DFT results

According to HSE, orthorhombic SrB₄O₇ (Pmn2₁, no. 31) has a theoretical least direct gap of 9.56 eV.
In experiments on Ti2La2O7 (P21), the static permittivity is 50 (ceramic). At the GGA-PBE level, monoclinic Ti₂La₂O₇ (P2₁, no. 4) shows a static permittivity of 68.4.
In the lab, Mn2O3 (Pbca) shows a formation enthalpy of -958 kJ/mol (orthorhombic). At the r²SCAN level, Mn2O3 (Pbca) shows an energy of formation of -2.08 eV/atom.
In experiments on CsPbI2Br (P21/m), the volume is 48.16 Å³/atom (295 K, diffraction). At the optB88-vdW level, CsPbI2Br (Pnma) shows a volume of 45.0 Å³/atom.
As measured, YPt3 (Pm-3m) has a = 4.075 Å (ordered Cu3Au type). At the r²SCANh level, L12 YPt3 (Pm-3m) shows a lattice constant a of 4.087 Å.
Measurements on CaS (Fm-3m) find a volume of 23.03 Å³/atom (diffraction). According to revPBE+D3, rock salt CaS has a volume of 22.1 Å³/atom.
According to RPBE, delafossite PdCoO₂ (R3̄m, no. 166) has a volume of 10.8 Å³/atom.
At the revPBE+D3 level, Cr2O3 (R-3c) (remark: the highest of several in any direction) shows a LO phonon at Γ of 665 cm⁻¹.